DFT results

Crystal	Symmetry	Method	Result	observed
Al₂Te₂Se	Pm	hybrid DFT (HSE06)	theoretical least direct gap 1.31 eV; theoretical band gap with spin-orbit coupling 1.29 eV	-
beryllium aluminate	Fd3̄m	HSEsol	theoretical least direct gap 8.80 eV; density 3.78 g/cm³; energy above competing phases 53 meV/atom	BeAl2O4 (Pnma): band gap 9.0 eV (single crystal, 300 K, estimate from VUV reflection and luminescence excitation spectra), density 3.76 g/cm³
ZnSn₃O₇	Cc	DFT (r2SCAN)	theoretical least direct gap 1.60 eV	-
CaPbS₂	R3̄m	hybrid DFT (HSE06)	theoretical least direct gap 2.40 eV	-
BiCuOI₂	R3m	HSE06+D3	theoretical least direct gap 1.66 eV; theoretical band gap with spin-orbit coupling 0.76 eV; density 7.33 g/cm³; energy above competing phases 87 meV/atom	-
Ag₄PbMg₇Ga₄Se₁₆	P1	HSEsol	theoretical least direct gap 1.84 eV; theoretical band gap with spin-orbit coupling 1.37 eV; density 4.80 g/cm³; energy above competing phases 66 meV/atom	-
Zn₂SnSiN₄	Pna2₁	hybrid DFT (HSE06)	theoretical least direct gap 2.85 eV; theoretical band gap with spin-orbit coupling 2.85 eV	-
NaLiGa₂Ge₂Se₈	P4̄	hybrid DFT (HSE06)	theoretical least direct gap 2.96 eV; theoretical band gap with spin-orbit coupling 2.87 eV	-
NaSbTe2	R-3m	hybrid DFT (HSE06)	theoretical least direct gap 1.45 eV; theoretical band gap with spin-orbit coupling 0.97 eV	NaSbTe2 (alloy, Fm-3m): band gap 0.47 eV
B2O3	Pbcn	hybrid DFT (HSE06)	theoretical least direct gap 10.82 eV	-
Na3Li(C2O4)2	P-1	hybrid DFT (HSE06)	theoretical least direct gap 4.86 eV	-
RbNa₂PO₄	I4̄2m	hybrid DFT (HSE06)	theoretical least direct gap 6.10 eV	-